DFT results

With DFT-HSE06, we obtain for hafnium titanium silicide (HfTiSi) in P6̄2m a volume of 17.1 A^3/atom.
With PET-OMat-S (machine-learned potential), we obtain for MoP₂ (molybdenum diphosphide) in Cmc2₁ (-1.5% strain applied along the [100] axis) a volume of 14.7 A^3/atom.
Calculations on PbZn₄Te₂Se₃ in Cm with HSEsol+SOC yield a volume of 26.7 A^3/atom.
Calculations on ordered Mg₀.₅Zn₀.₅S₀.₇₅Te₀.₂₅ in Amm2 (-2.4% strain applied along the [010] axis) with PBE0+SOC yield a volume of 23.3 A^3/atom.
With DFT-r2SCAN, we obtain for TaNi₅ intermetallic in P6̄2m (-3% strain applied along the [0001] axis) a volume of 11.4 A^3/atom.
With rSCAN, we obtain for RhAg intermetallic in P3̄m1 a volume of 15.5 A^3/atom.
With DFT-HSE06, we obtain for Al5N2AsSb2 in R3m (remark: doubtful: it relaxed to a cell whose proportions differ from the given one's by over 8%) a volume of 19.4 A^3/atom.
Calculations on Li3NbO4 in I4/mmm (at 3 GPa) with PET-OMAD-S (machine-learned potential) yield a volume of 8.6 A^3/atom. In the lab, Li3NbO4 (C2/m) at ambient pressure shows a volume of 9.39 Å³/atom (20 K, diffraction).
With DFT-PBEsol, we obtain for V₂Sn intermetallic in I4/mmm (under 3 GPa) a volume of 15.1 A^3/atom.
With r²SCAN-L, we obtain for Ta3HfW2 in P4/mmm a volume of 18.0 A^3/atom.
With DFT (LDA), we obtain for ScTiCu₄In₂ intermetallic in P4/mmm a volume of 14.6 A^3/atom.
With DFT-PBEsol, we obtain for Sn₂SiGe₃ in Imm2 a volume of 26.0 A^3/atom.
With DFT-HSE06, we obtain for SrO₂ (strontium peroxide) in Immm (under 5 GPa) a volume of 14.5 A^3/atom. When SrO2 (I4/mmm) at ambient pressure is measured, the volume is 13.76 Å³/atom (diffraction).
With PET-OMAD-S (machine-learned potential), we obtain for MgAu₂Al intermetallic in Cm a volume of 16.7 A^3/atom.
Calculations on AgAlTe2 in I-42d (at 2 GPa) with DFT-PBEsol yield a volume of 28.8 A^3/atom. Measurements on AgAlTe2 (I-42d) at ambient pressure find a volume of 29.31 Å³/atom (diffraction).
Calculations on Sn2Pt2S6TeSe in Cm with vdW-DF2 yield a volume of 25.1 A^3/atom.
With r²SCAN+D3(BJ), we obtain for Te (tellurium) in P3₁21 (under 0.5 GPa) a volume of 33.4 A^3/atom. Measurements on Te (P3121) at ambient pressure find a volume of 34.00 Å³/atom (diffraction).
Calculations on TiNb5 in Cmmm (at 2.5 GPa) with DFT-PBEsol yield a volume of 17.1 A^3/atom.
With PET-OMAD-S (machine-learned potential), we obtain for ordered In₀.₅Al₀.₅P₀.₂₅As₀.₇₅ in R3m a volume of 24.8 A^3/atom.
Calculations on ordered Hf₀.₅Zr₁.₅Pd in P4mm (under 4 GPa) with DFT (LDA) yield a volume of 18.3 A^3/atom.
With DFT (LDA), we obtain for ordered In₀.₅Ga₀.₅S in Ima2 a volume of 22.4 A^3/atom.
With DFT-HSE06, we obtain for Fe4HfSi3 in P4/mmm (-3% biaxial strain in the (001) plane) a volume of 10.8 A^3/atom.
Calculations on vanadium selenide (V₃Se₂) in I4/mmm with rVV10 yield a volume of 17.1 A^3/atom.
Calculations on MnCoNiCd intermetallic in F4̄3m with PET-OMat-S (machine-learned potential) yield a volume of 13.5 A^3/atom.
With PBEsol+D3(BJ), we obtain for calcium silver antimonide (CaAgSb) in P6₃mc a volume of 22.7 A^3/atom. Experiment gives CaAgSb (Pnma) a volume of 24.75 Å³/atom (diffraction).
With MACE-MPA-0+D3(BJ) (machine-learned potential), we obtain for N (nitrogen) in Immm (under 1.5 GPa) (remark: doubtful: it relaxed to a cell whose proportions differ from the given one's by over 8%) a volume of 19.2 A^3/atom.
With DFT-PBEsol, we obtain for Si₅C in I4̄m2 (under biaxial strain of +0.75% in the (001) plane) a volume of 16.5 A^3/atom.
With DFT-r2SCAN, we obtain for vanadium boride (V₂B₃) in Cmcm (+3% strain applied along the [100] axis) a volume of 8.4 A^3/atom. Experimentally, unstrained V2B3 (Cmcm) has a volume of 8.41 Å³/atom (diffraction).
With r²SCAN+rVV10, we obtain for silver cadmium tin sulfide (Ag₂CdSnS₄) in Pm (+4.5% strain applied along the [100] axis) a volume of 24.6 A^3/atom.
Calculations on palladium nickel copper silicide (PdNiCuSi) in I4̄m2 with DFT (LDA) yield a volume of 11.7 A^3/atom.
Calculations on InGa5As6 in P31m (-3% uniaxial strain along [11-20]) with DFT-r2SCAN yield a volume of 23.2 A^3/atom.
Calculations on tungsten titanium nitride (W₅TiN₆) in P3m1 with DFT-HSE06 yield a volume of 11.6 A^3/atom.